r2SCAN run on tetragonal Ru4V3Mg in No. 123 finished: ⟨V_Bader⟩(Mg) = 5.2 Å3, ⟨V_Bader⟩(V) = 9.1 Å3, ⟨V_Bader⟩(Ru) = 19.4 Å3
r2SCAN run on Ca8Au2Zn in Cm finished: 5d orbital population per Au atom (occupied states) = 9.8, occupied Au 5d band center relative to the Fermi level = -4.90 eV, 3d orbital population per Zn atom (occupied states) = 10, occupied Zn 3d band center relative to the Fermi level = -7.09 eV
r2SCAN run on monoclinic Pd5Sb in No. 12 finished: spectral reflectance R(λ) at 450 nm = 53 %, spectral reflectance R(λ) at 550 nm = 59 %, spectral reflectance R(λ) at 633 nm = 63 %, spectral reflectance R(λ) at 650 nm = 64 %
r2SCAN run on tetragonal Ni2B in No. 140 finished: modulus of rigidity = 114 GPa, Young's modulus (Y) = 300 GPa, ν = 0.32, crystal density = 8.32 g/cc, bulk modulus = 276 GPa, universal anisotropy = 0.14; vs observed: density = 7.9 g/cm³ (298 K), bulk modulus = 236.8 GPa (powder, high-pressure X-ray diffraction)
r²SCAN+rVV10 shifted to the HSE06 gap run on orthorhombic Sn4SrTe5 in No. 71 finished: theoretical absorption onset energy minus bandgap = 0.14 eV, photon energy at which the direct absorption coefficient reaches 10 μm⁻¹ = 1.20 eV, linear absorption coefficient (direct transitions, 589 nm) = 100 per μm, ideal solar conversion efficiency of a 0.5 micron thick PV cell without phonon-assisted absorption = 20.8 %
r2SCAN run on tetragonal Pu2SrRb2O7 in No. 139 finished: net magnetization = 0.00 Bohr magnetons per atom
r2SCAN run on Hf4GaP in P4/mcc finished: Hf 5d contribution to N(E_F) in states per eV per Hf atom = 0.42, Ga 4s contribution to N(E_F) in states per eV per Ga atom = 0.012, Ga 4p contribution to N(E_F) in states per eV per Ga atom = 0.18, P 3p contribution to N(E_F) in states per eV per P atom = 0.076
r2SCAN run on tetragonal AgPt2Mg in No. 123 finished: absorption cross section per unit volume of a small sphere in water from 400 to 700 nm = 19 μm²/μm³, absorption cross section per unit volume of a small sphere in water from 700 to 1350 nm = 5.2 μm²/μm³
r2SCAN run on tetragonal Pd15HfMg4 in No. 123 finished: absorption cross section per unit volume of a small sphere in water from 400 to 700 nm = 15 μm²/μm³, absorption cross section per unit volume of a small sphere in water from 700 to 1350 nm = 6.8 μm²/μm³
HSE06 run on C8H20Br4N2Pb in P21/c finished: theoretical band-gap energy = 3.23 eV
r2SCAN run on tetragonal Ga2Ni9Ta in No. 123 finished: NN Ni–Ga separation = 2.48 angstrom, Ni–Ni nearest-neighbor distance = 2.49 angstrom, NN Ta–Ni separation = 2.54 angstrom
r2SCAN run on rhombohedral Nb5Ta2 in No. 166 finished: Ta 5d contribution to N(E_F) in states per eV per Ta atom = 1.22, Nb 4d contribution to N(E_F) in states per eV per Nb atom = 1.14